Measurements on C (diamond, Fd-3m) find a hole mass of 0.75 m_e (298 K). According to DFT-PBEsol, cubic C (carbon) (space group No. 206) has an orientationally averaged effective hole mass (harmonic average) of 0.484 mₑ. In experiments on Mn (I-43m), the Poisson's ratio is 0.24 (polycrystal, derived from measured elastic moduli). In experiments on Mn (α, I-43m), the shear modulus is 79.5 GPa. In experiments on Mn (α, complex cubic, I-43m), the Young's modulus is 200 GPa. At the SevenNet-0 (machine-learned potential) level, Mn (space group Fm-3m) shows a VRH shear modulus G of 44.70 GPa, a Young's modulus E in the Hill approximation of 126.7 GPa, an elastic modulus C11 of 277.3 GPa, an elastic modulus C12 of 241.3 GPa, an elastic modulus C44 of 80.89 GPa and a ν (Hill average) of 0.417. According to DFT (LDA), wurtzite SiGe (space group No. 186) has a VRH shear modulus G of 61.76 GPa and a Young's modulus E in the Hill approximation of 149.5 GPa. According to DFT (r2SCAN), tetragonal Ge2Si (space group No. 139) (remark: doubtful: it relaxed to a cell whose proportions differ from the given one's by over 8%) has a heat of formation of 0.6 eV/atom. According to DFT-PBEsol, NaTlZn2F6 (space group Pmm2) (remark: without LO-TO splitting) has a highest Γ-point phonon frequency of 470 cm⁻¹. According to DFT-PBE, tetragonal FeGa2 (space group No. 123) (in the FeSi2 lattice) has a lowest ω_opt(Γ) (< 0 if imaginary) of 143.8 cm⁻¹. According to DFT (LDA), ZnSiN2 (space group R3m) (-2.4% biaxial strain in the (0001) plane) has a computed E_gap of 0.9 eV. At the PET-OMAD-S (machine-learned potential) level, rhombohedral GeSi3 (space group No. 160) shows a lowest ω_opt(Γ) (< 0 if imaginary) of 84.45 cm⁻¹. At the DFT (r2SCAN) level, trigonal AlCl3 (aluminum chloride) (space group No. 150) shows a total energy with respect to the R-3c structure of 97.60 meV/atom. At the DFT-PBE level, cubic Ag2CoPb (space group No. 225) (remark: not the ground state) shows a magnetic moment of 0.4 μB/atom. According to MACE-MPA-0 (machine-learned potential), hexagonal AgSn3 (space group No. 187) has a heat of formation of 0.1 eV/atom. According to MACE-MPA-0 (machine-learned potential), Mg3SeTe2 (space group P-3m1) (remark: without LO-TO splitting) has a highest Γ-point phonon frequency of 267 cm⁻¹. According to HSE06@PBE, trigonal Mo2S3Te (space group No. 156) (ordered P3m1 structure with 20% unlike-atom pairs) has a computed E_gap of 0.8 eV. Experimentally, SiO2 (amorphous) has an electron mass of 0.5 m_e (film, tunnelling effective mass, thermally grown thin oxide, Fowler-Nordheim tunnelling). At the PBE+D3(BJ) level, beta-quartz silica (at 5 GPa) shows an electron effective mass of 0.53 mₑ. At the DFT-PBEsol level, tetragonal EuIn2Si2 (space group No. 99) (-1.2% [001] uniaxial strain) shows a cell parameter a of 4.391 Å, a unit-cell parameter c of 7.034 Å, a ρ of 5.360 g/cm^3, a ⟨dNN⟩ of 2.780 Å, a d_min(Si–first shell) of 2.675 Å and a maximum first-shell bond length around silicon of 3.170 Å. At the rev-vdW-DF2 level, trigonal MgZnSSe (space group No. 156) shows an electron effective mass of 0.17 mₑ. At the DFT-PBEsol level, rhombohedral NbBPb2 (space group No. 160) shows a computed E_gap of 0.0 eV. Experiment gives ThOTe (P4/nmm) a volume of 21.47 Å³/atom (diffraction). According to DFT-PBEsol, tetragonal ThOTe (thorium oxytelluride) (space group No. 129) has a mean atomic volume of 21 A^3/atom. At the DFT-PBE level, Bi2RuFeO6 (space group R3) shows an electronic DOS in a window of about ±0.2 eV centered on the Fermi energy of 0.620 states/eV per atom, a spin polarisation in the vicinity of the Fermi level of 35.16 % and a maximum atom-resolved spin moment of 3.443 μ_B. According to HSE06@PBE, Cd5HgS2Se4 (space group P3m1) (+0.8% biaxial strain in the (0001) plane) has a computed lowest direct bandgap of 1.046 eV. At the DFT-PBE level, CsCl-type PdAl shows a mean atomic volume of 15 A^3/atom. At the AM05 level, rorisite (CaFCl) (space group P4/nmm) (+3.6% biaxial strain in the (100) plane) shows an electron effective mass of 0.86 mₑ. When unstrained CdZnSe2 (alloy, F-43m) is measured, the band gap is 2.1 eV (experimental value quoted from Adachi's 2009 compilation). At the DFT (LDA) level, trigonal CdZnSe2 (space group No. 156) (-3% [1-100] uniaxial strain) shows a computed E_gap of 0.4 eV. At the DFT-PBE level, ZrTa3Si4 (space group Pm) shows an electronic DOS in a window of about ±0.2 eV centered on the Fermi energy of 0.483 states/eV per atom.